Computed values

cubic Laves phase GdPt2
functional: DFT-r2SCAN
spin moment of Gd: 7.10 μB

GdScO3 (space group Pnma)
functional: r2SCAN0
spin moment of Gd: 6.89 μB

Ba3Gd2P4S16 (space group Pbcn)
functional: PBE0
spin moment of Gd: 7.00 μB

GdB6 (space group Pm-3m)
functional: r2SCAN+rVV10
spin moment of Gd: 6.97 μB
experiment: ordered moment 6.9 μB (for Gd, neutron diffraction)

CsGdCdSe3 (space group Cmcm)
functional: LAK
spin moment of Gd: 7.01 μB

Gd(NO3)(OH)2 (space group P21)
functional: optB88-vdW
spin moment of Gd: 6.84 μB

GdAg2 (space group I4/mmm)
functional: r2SCAN0
spin moment of Gd: 7.17 μB

B2 GdRh
functional: optB88-vdW
spin moment of Gd: 6.95 μB
spin moment of Rh: 0.07 μB

double perovskite Ba2GdNbO6 (space group I4/m)
functional: r2SCAN0
spin moment of Gd: 6.88 μB

GdIr2 (space group Fd-3m)
functional: optB86b-vdW
spin moment of Gd: 6.97 μB

GdN (space group Fm-3m)
functional: optB88-vdW
spin moment of Gd: 6.86 μB
experiment: GdN (Fm-3m): ordered moment 7 μB (film, 79.4 nm, for Gd, SQUID saturation magnetisation)

GdRh2Si2 (space group I4/mmm)
functional: r2SCAN+rVV10
spin moment of Gd: 7.14 μB

huntite-type GdFe3(BO3)4
functional: revPBE+D3
remark: D3 may have made this false
spin moment of Gd: 6.82 μB
spin moment of Fe: 3.79 μB

GdPd3 (space group Pm-3m)
functional: DFT-HSE06
spin moment of Gd: 7.03 μB

K3GdF6 (space group P21/c)
functional: DFT-PBE
spin moment of Gd: 6.78 μB

GdSi (space group Pnma)
functional: optB88-vdW
spin moment of Gd: 7.03 μB